DFT results

Experimentally, H1 Na1 (Fm-3m) has a bulk modulus of 19 GPa (NaCl). PBEsol+D3(BJ) gives H1 Na1 (space group Fm$\bar{3}$m) an incompressibility of 28 GPa.

MACE-MPA-0 (machine-learned potential) predicts that Mn1 Ni7 (space group P4/mmm) has a V/N of 11.2 Å³/atom.

vdW-DF2 predicts that Hf1 I2 Se1 (space group R3m) has a formation enthalpy of -0.70 eV/atom.

PBEsol+DMFT predicts that Fe7 Ge1 (space group I4/mmm) has a largest lasting magnetic moment of any d shell in the paramagnetic regime of 2.368 Bohr magnetons and a maximum short-time (τ = 0) d-shell moment of 2.632 Bohr magnetons.

r2SCAN meta-GGA predicts that Mn1 Pt1 Zn2 (space group I4/mmm) (pressure: 3 GPa) has a cell parameter a of 3.893 Å, a c of 7.281 Å, a mass per unit volume of 11.46 g/cm^3, a mean nearest-neighbour distance of 2.665 Å and an average Pt-site bond length (12 nearest neighbors) of 2.694 Å.

r2SCAN meta-GGA gives Al4 Cu1 Ni1 (space group P3m1) (biaxially strained by -3% in the (10$\bar{1}$0) plane) a V/N of 13.3 Å³/atom.

r2SCAN meta-GGA predicts that Pb4BeS4Te (space group I4/m) has an electron effective mass of 0.26 m_0.

In experiments on unstrained SnSe (α, Pnma), the band gap is 0.86 eV. TASK predicts that orthorhombic SnSe (space group Pnma) (uniaxial strain ∥ [001]: +1.5%) has a calculated energy gap of 1.46 eV.

WC gives LiBi4Sb3O14 (space group C2/c) a calculated lowest direct band-gap energy E$_{dir}$ of 2.459 eV.

DFT (PBEsol) predicts that Ba1 K1 Mo6 Se6 (space group P$\bar{6}$) has a formation enthalpy of -0.80 eV/atom.

Experiment gives Al1 Cu1 Ni2 (alloy, Pm-3m) a formation enthalpy of -155.6 kJ/mol (high-temperature direct reaction calorimetry). HSE06 hybrid DFT gives Al1 Cu1 Ni2 (space group P4/mmm) a formation enthalpy of -0.39 eV/atom.

When Cu1 S2 Tl1 (phase not stated) is measured, the formation enthalpy is -93.6 kJ/mol (298 K, EMF). rSCAN gives Cu1 S2 Tl1 (space group P$\bar{4}$m2) a formation enthalpy of -0.35 eV/atom.

r2SCAN meta-GGA predicts that Sn3SSeTe (space group Imm2) has a cell parameter a of 4.247 Å, a unit-cell edge length b of 6.126 Å, a c of 13.25 Å, a mass per unit volume of 5.730 g/cm^3 and a mean nearest-neighbour distance of 2.863 Å.

DFT (PBEsol) predicts that Mo1 Pt3 (space group P6$_3$/mmc) has an average DOS within approximately ±0.2 eV of the Fermi level of 0.717 states/eV per atom.

r²SCAN+D3(BJ) predicts that HfH2S2 (space group C2/m) has a mass per unit volume of 4.293 g/cm^3, a mean nearest-neighbour distance of 1.819 Å, a cell parameter a of 6.274 Å, a unit-cell edge length b of 3.624 Å, a cell angle beta (conventional cell) of 91.11 ° and an average S-site bond length (3 nearest neighbors) of 2.535 Å.

r2SCAN meta-GGA gives Au2 Ni3 Pd1 Ta2 (space group Ibam) (ordered, space group Ibam, 25% unlike pairs) a V/N of 14.2 Å³/atom.

HISS gives Cr1 N5 V1 W3 (space group R3m) (lattice fixed to that of Nb$_3$VCrN$_5$) a calculated energy gap of 0.00 eV.

r2SCAN meta-GGA predicts that TiTa3B4 (space group Pmm2) has a formation enthalpy of -0.89 eV/atom.

r²SCAN+D3(BJ) predicts that ordered CBr$_{0.5}$I$_{0.5}$ (space group C2/c) has a V/N of 24.8 Å³/atom.

WC predicts that Nb2 Pd3 Pt1 (space group Pmm2) (remark: doubtful: it includes the strain energy of another functional's geometry) has a formation enthalpy of -0.53 eV/atom.

HSE06 hybrid DFT gives Cu1 In1 Pd2 (space group Fm$\bar{3}$m) a calculated energy gap of 0.00 eV.

r2SCAN meta-GGA predicts that Co3 Fe1 Pt1 (space group P2$_1$/m) (pressure: 8 GPa) has a magnetization M of 1.75 μB per atom.

MACE-MPA-0 (machine-learned potential) gives Hf1 Nb1 O8 Zr2 (space group I4/mmm) an incompressibility of 245 GPa.

WC predicts that Be1 Cd6 Te7 (space group R3) has a calculated lowest direct band-gap energy E$_{dir}$ of 0.962 eV.

rVV10 gives Bi1 K4 Na2 Sb1 (space group P$\bar{6}$m2) (uniaxial [1$\bar{1}$00] strain of -3.6%, laterally clamped) (remark: doubtful: the gap is so narrow that the bands may be crossed or inverted) a calculated energy gap of 0.06 eV.

HSE06 hybrid DFT gives Cl4 Ge2 H2 (space group P2$_1$/c) (remark: doubtful: it includes the strain energy of another functional's geometry) a formation enthalpy of -0.60 eV/atom.

In the lab, La4Ni3O8 (I4/mmm) at ambient pressure shows a volume of 13.72 Å³/atom (diffraction). r2SCAN meta-GGA gives La4Ni3O8 (space group I4/mmm) (at 2 GPa) a V/N of 13.4 Å³/atom.

r2SCAN meta-GGA gives Cu3 In4 Ni5 (space group P3m1) (lattice fixed to that of Ni$_5$Ag$_3$In$_4$) a mean nearest-neighbour distance of 2.651 Å and an average Cu-site bond length (14 nearest neighbors) of 2.897 Å.

DFT (PBEsol) gives double perovskite Ba$_2$MgWO$_6$ (space group Fm$\bar{3}$m) a formation enthalpy of -2.88 eV/atom.

r²SCAN+rVV10 predicts that Y2MnPt3Si4 (space group P-4m2) has a formation enthalpy of -1.01 eV/atom.

WC gives Ni2 Pd1 Pt1 W2 (space group P4mm) a calculated energy gap of 0.00 eV.

r²SCAN+rVV10 predicts that S4 Se2 Ti1 V2 (space group P3m1) has a formation enthalpy of -1.08 eV/atom.